Calculations on Cs3LaAc2S6 (space group C2/m, No. 12) with r2SCAN+rVV10 yield a V/N of 33.8 Å³/atom.

With r²SCAN, we obtain for CaMgRh (space group Imma, No. 74) a V/N of 20.7 Å³/atom.

With r²SCAN, we obtain for Sr2ZrNbO6 (space group Fm-3m, No. 225) a V/N of 13.7 Å³/atom.

Calculations on Y3Ag2Ga3 (space group Cmcm, No. 63) with r²SCAN yield a V/N of 21.7 Å³/atom.

With r2SCAN+rVV10, we obtain for Rb2TiSeS2 (space group P-1, No. 2) a V/N of 32.1 Å³/atom.

With r²SCAN, we obtain for ordered Ta2.2Nb0.8B4 (space group Immm, No. 71) a V/N of 10.3 Å³/atom.

With r2SCAN+U, we obtain for Bi2CoO6 (space group Pnnm) a V/N of 13.4 Å³/atom.

With r²SCAN, we obtain for Sr5Zn5Ga2 (space group C2/m) a V/N of 28.4 Å³/atom.

Calculations on K4PaPu3S8 (space group R-3m) with r2SCAN+rVV10 yield a V/N of 26.9 Å³/atom.

Calculations on Ti3GaO (space group Cmcm, No. 63) with r²SCAN yield a V/N of 13.4 Å³/atom.

Calculations on CaMnRh (space group P4/nmm, No. 129) with r²SCAN yield a V/N of 20.5 Å³/atom.

Calculations on TaCoAs (space group P-62m, No. 189) with r²SCAN yield a V/N of 13.8 Å³/atom.

With r2SCAN+rVV10, we obtain for C4H12CaO10 (space group P-1) a V/N of 8.5 Å³/atom. When C4H12CaO10 (P-1) is measured, the volume is 8.90 Å³/atom (293 K, diffraction).

With r²SCAN, we obtain for TlIrF6 (space group R-3, No. 148) a V/N of 15.6 Å³/atom.

Calculations on Y2Ir3CuP4 (space group P-4m2) with r²SCAN yield a V/N of 16.1 Å³/atom.

With r2SCAN+rVV10, we obtain for LaAuSb (space group P63/mmc) a V/N of 26.6 Å³/atom. Experiment gives LaAuSb (P63/mmc) a volume of 26.13 Å³/atom (295 K, diffraction).

Calculations on C11H12Cl2N6O (space group P-1) with r2SCAN+rVV10 yield a V/N of 9.9 Å³/atom.

With r²SCAN, we obtain for VMoSi (space group P-62m, No. 189) a V/N of 13.7 Å³/atom.

Calculations on Y3Ag2Zn7 (space group R-3m, No. 166) with r²SCAN yield a V/N of 18.4 Å³/atom.

With r²SCAN, we obtain for MnZnGe (space group I4/mmm) a V/N of 15.4 Å³/atom.

With r²SCAN, we obtain for YRhPd4 (space group Cmmm, No. 65) a V/N of 17.4 Å³/atom.

With r²SCAN, we obtain for Sc3Ru3SiAs2 (space group P-62m) a V/N of 15.8 Å³/atom.

Calculations on Sc8CuAg2 (space group C2/m, No. 12) with r²SCAN yield a V/N of 21.7 Å³/atom.

With r²SCAN, we obtain for TiTa4W (space group C2/m, No. 12) a V/N of 17.5 Å³/atom.